Computed values

tetragonal SRO (No. 140), at 4.5 GPa
functional: r2SCAN meta-GGA
volume: 11.9 Å³/atom
experiment: SrRuO3 (Pnma) at ambient pressure: volume = 12.08 Å³/atom (diffraction)

CdScMg<sub>2</sub> (No. 139)
functional: r2SCAN meta-GGA
density: 3.926 g/cm³
mean distance to the nearest neighbour: 3.019 Å
lattice constant a: 5.004 Å
lattice constant c: 13.92 Å
mean distance from the Cd site to its 8 nearest neighbours: 3.001 Å

ordered Ba<sub>0.5</sub>Sr<sub>0.5</sub>GaF<sub>5</sub> (No. 5)
functional: sX-LDA
computed smallest direct gap: 8.413 eV

TlPtPO₆ (P312)
functional: MACE-MPA-0 (machine-learned potential)
elastic constant C44: 31.59 GPa
Poisson's ratio (Hill average): 0.301
longitudinal speed of sound in a polycrystal: 4.637 km/s
transverse speed of sound in a polycrystal: 2.476 km/s
elastic Debye temperature: 362.6 K

ordered Cd<sub>0.6</sub>Zn<sub>0.4</sub>S<sub>0.2</sub>Te<sub>0.8</sub> (No. 8), at 1 GPa
functional: DFT (PBEsol)
computed smallest direct gap: 0.751 eV

lead dioxide (PbO<sub>2</sub>) (No. 12)
functional: HSE06 hybrid DFT
computed band gap: 0.71 eV
experiment: PbO2 (β, P42/mnm): optical gap = 1.7 eV

Al4CO4 (Cmc21), -1% uniaxial strain along [100]
functional: r2SCANh
computed band gap: 5.08 eV

ZnCuPdLa (No. 160)
functional: HSE06 hybrid DFT
formation energy: -0.57 eV/atom

Pb<sub>3</sub>MgTeS<sub>2</sub>Se (No. 1), at 0.5 GPa
functional: SCAN0
computed band gap: 1.78 eV

Bi<sub>2</sub>Si<sub>3</sub>O<sub>9</sub> (No. 176), +1.2% uniaxial strain along [1-100]
functional: HSE06 hybrid DFT
computed smallest direct gap: 5.057 eV

Zn2Pb2SSe3 (P3m1)
functional: SOGGA11
hole mass (harmonic mean over directions): 0.980 m_e

InB<sub>3</sub>NP<sub>3</sub> (No. 6)
functional: r2SCAN meta-GGA
remark: doubtful: the result may have an error that comes from the set-up or the analysis
reflectance at 589 nm: 32.24 %
refractive index at 589 nm: 2.702
extinction coefficient at 589 nm: 1.498

CoCuAl (Imma)
functional: DFT-LDA
density of states within about 0.2 eV of the Fermi level: 0.700 states/eV per atom
spin polarisation near the Fermi level: -43.57 %
largest spin moment on one atom: 0.850 μB

Cr3Si-type PtV<sub>3</sub>, -2% biaxial strain in the (001) plane
functional: r2SCAN meta-GGA
density of states within about 0.2 eV of the Fermi level: 1.310 states/eV per atom
energy relative to the unstrained cell: 17.18 meV/atom
mean in-plane stress, positive in tension: -10.52 GPa

Hf<sub>3</sub>Ge<sub>2</sub> (No. 127)
functional: DFT-LDA
density of states within about 0.2 eV of the Fermi level: 0.736 states/eV per atom

Ni<sub>2</sub>Rh<sub>4</sub>Ti<sub>2</sub>B (No. 139), +1% uniaxial strain along [110]
functional: r2SCAN meta-GGA
lattice constant a: 5.565 Å
lattice constant c: 7.350 Å
density: 9.273 g/cm³
mean distance to the nearest neighbour: 2.135 Å
shortest distance from Ti to its first shell of neighbours: 2.683 Å
longest distance from Ti to its first shell of neighbours: 2.784 Å

ordered Zn<sub>0.375</sub>Cd<sub>0.625</sub>Se<sub>0.5</sub>Te<sub>0.5</sub> (No. 8)
functional: r2SCAN meta-GGA
computed smallest direct gap: 0.625 eV

C<sub>12</sub>H<sub>28</sub>NiP<sub>2</sub>Se<sub>4</sub> (No. 14), at 6 GPa
functional: DFT-LDA
mean electron effective mass: 1.85 m_e

CdPd (No. 221), on the lattice of PdIn
functional: rSCAN
density of states within about 0.2 eV of the Fermi level: 0.392 states/eV per atom

Sr₂CaPBi (P4/mmm), P = 3 GPa
functional: HSEsol
computed smallest direct gap: 0.398 eV

D03 SnNi<sub>3</sub>, at 16 GPa
functional: DFT (PBEsol)
density of states within about 0.2 eV of the Fermi level: 0.621 states/eV per atom
mean Fermi velocity: 5.127 10⁵ m/s

BiSbTe<sub>2</sub>O<sub>7</sub> (No. 12)
functional: HSE06 hybrid DFT
computed band gap: 3.66 eV

ZnPbSeTe (No. 10)
functional: r2SCAN meta-GGA
mean distance from the Zn site to its 6 nearest neighbours: 2.834 Å

δ-Al3Ni2 (P-3m1), +1.5% shear strain between [1-100] and [11-20]
functional: r2SCAN meta-GGA
mean distance to the nearest neighbour: 2.412 Å
shortest distance from Ni to its first shell of neighbours: 2.406 Å
longest distance from Ni to its first shell of neighbours: 2.731 Å